Computed values

crystal	symmetry	case	experiment	functional	remark	theoretical minimum direct energy gap [eV]
mixed-valence perovskite AuCsI3	-	under biaxial strain of +2.4% in the (100) plane	unstrained AuCsI3 (mixed-valence double perovskite, I4/mmm): band gap = 1.31 eV (direct)	DFT (PBEsol)	-	0.838
Zn3Mg3SSe5	P3m1	lattice fixed to that of Cd3Zn3SSe5	-	DFT (PBE)	-	1.663
NaNbS2	P63/mmc	-1.5% biaxial strain in the (0001) plane	-	HSE06@PBE	-	1.861
AsI3	R-3	-0.8% uniaxial strain along [1-100]	-	r2SCAN+D4	-	2.445
InGa2P3	P3m1	on the lattice of InGa2As3	-	PBE0	-	1.489
ordered In0.5GaAl0.5O3	Cm	under biaxial strain of +1.6% in the (001) plane, other dimensions fixed	-	DFT (PBE)	-	2.195
Mg2H2SnO5	Imm2	-	-	PBE0@PBE	-	5.042
Ga3PAs2	Imm2	-	-	r2SCAN+rVV10	-	1.449
InTe (indium monotelluride)	R3m	under biaxial strain of +1.2% in the (0001) plane	unstrained InTe (I4/mcm): band gap = 0.22 eV (polycrystal, optical absorption)	r2SCAN+D3(BJ)	-	0.398
SnHfO4	Cmmm	under biaxial strain of +2% in the (001) plane	-	DFT (PBE)	-	2.248
BaGeO3 (barium germanate)	Amm2	-	-	TASK	-	2.544
As2O5	Fdd2	-	-	PBE+D3	-	1.808
hexagonal CdH2O2	-	-	-	GW (G0W0@PBE)	-	3.886
Ti3SiO8	C2/m	under biaxial strain of -2% in the (001) plane	-	GW (G0W0@PBE)	-	3.143
In3GaSe4	P3m1	-2% uniaxial strain along [11-20]	-	HSE06@PBE	-	1.130
ordered Ba0.5Ca0.5TiO3	Imm2	-	-	RPBE	-	2.328
Sb2S3 (antimony trisulfide)	-	2D form	-	DFT (PBEsol)	-	0.940
MgSiN2 (magnesium silicon nitride)	R-3m	-	MgSiN2 (Pna21): smallest direct gap = 6.35 eV (film, optical transmittance)	r2SCAN+D3(BJ)	-	5.987
Mg3CdO4	Pm-3m	-2% biaxial strain in the (001) plane	-	HSE06@PBE	-	4.920
TeMoO6	Cmmm	-	-	HSE06@PBE	-	2.190
ordered Sn0.5Ge0.5Se	-	2D form	-	revTPSS	-	1.038
ordered GaSe0.25S0.75	-	2D form, uniaxial strain εyy = -1.6%, y in-plane and ⊥ shortest lattice vector	-	DFT (r2SCAN)	-	2.862
matlockite PbFCl	-	under an applied pressure of 2 GPa	PbFCl (P4/nmm) at ambient pressure: optical gap = 4.59 eV (single crystal, transmission edge)	PBE0@PBE	-	5.301
GeS (germanium monosulfide)	-	2D form, +1.5% equibiaxial in-plane strain	-	LDA (VWN)	-	1.911
In5Cl9	R-3c	under biaxial strain of -1.2% in the (0001) plane	-	hybrid DFT (HSE06)	doubtful: the k-points may have missed a band edge, or a crossing of bands	3.689
BiLiI4	Imma	under biaxial strain of +1% in the (001) plane, other dimensions fixed	-	PW91	-	1.770
La2O2Se (lanthanum oxyselenide)	P-3m1	under biaxial strain of -3% in the (0001) plane, other dimensions fixed	-	HSE06@PBE	-	3.898
ZrAl2ZnN4	Pm	-	-	GLLB-SC	-	4.181
ordered AlP0.5As0.5	Cm	under an applied pressure of 1.5 GPa	-	PBE0	-	3.112
Ga2S3	Imm2	at 4 GPa	Ga2S3 (Cc) at ambient pressure: band gap = 2.8 eV	HSE06@PBE	-	2.721
Li2HN	R3m	-	-	HSE06@PBE	-	3.973
Sb2SeTe2	-	2D form, +1.5% equibiaxial in-plane strain	-	DFT (PBE)	doubtful	0.983